Calculated properties

| crystal | space group | system | method | remark | result | experimental value |
|---|---|---|---|---|---|---|
| AuGaTe₂ | No. 156 | +2% biaxial strain parallel to (0001), zero out-of-plane strain | DFT-LDA | doubtful | ⟨vF⟩ 3.641 10⁵ m/s | - |
| CaMgV₂P₄ | No. 123 | - | MACE-MPA-0 (machine-learned potential) | - | elastic constant C44 30.05 GPa; ν_VRH 0.247; polycrystalline longitudinal sound velocity 6.076 km/s; S-wave velocity of the polycrystalline material 3.522 km/s; Debye temperature derived from elastic moduli 448.6 K | - |
| Cs2CuAsBr6 | P4/mmm | at 3 GPa | GGA-PBEsol | - | ΔV/V0 -7.778 % | - |
| Ta₂O₅ | No. 59 | uniaxially strained by -0.75% along [001] | GGA-PBEsol | - | cell volume per atom 14 Å^3/atom | unstrained Ta2O5 (Pmmm): volume 12.73 Å³/atom (diffraction) |
| SnPtSe4 | - | sheet, +2.4% uniaxial strain in its plane, at right angles to a shortest lattice vector | PBE0@PBE | - | computed minimum direct band gap 2.376 eV | - |
| Cu₂CdZnO₄ | No. 8 | - | GGA-PBEsol | - | DOS near EF (about ±0.2 eV) 0.773 states/eV per atom; spin polarization near EF -20.97 %; maximum local spin moment 0.240 μB | - |
| NaCl-type ScAs | - | - | DFT-LDA | - | DOS near EF (about ±0.2 eV) 0.140 states/eV per atom | - |
| Pd₃Nb₂S₈ | No. 55 | in the Pd₃Nb₂Se₈ lattice | PBE0@PBE | - | computed bandgap 2.1 eV | - |
| GaAl2P3 | Imm2 | - | r²SCAN+rVV10 | - | ΔHf -0.7 eV atom⁻¹ | - |
| LiSnNO | No. 29 | - | MACE-MPA-0 (machine-learned potential) | without LO-TO splitting | ω_max(Γ) 649 cm⁻¹ | - |
| BaAl2PbO6 | P4/mmm | - | GGA-PBE | - | DOS near EF (about ±0.2 eV) 0.542 states/eV per atom | - |
| cubic K₂MnF₆ | - | - | HSE | - | magnetic moment 0.3 μB per atom | - |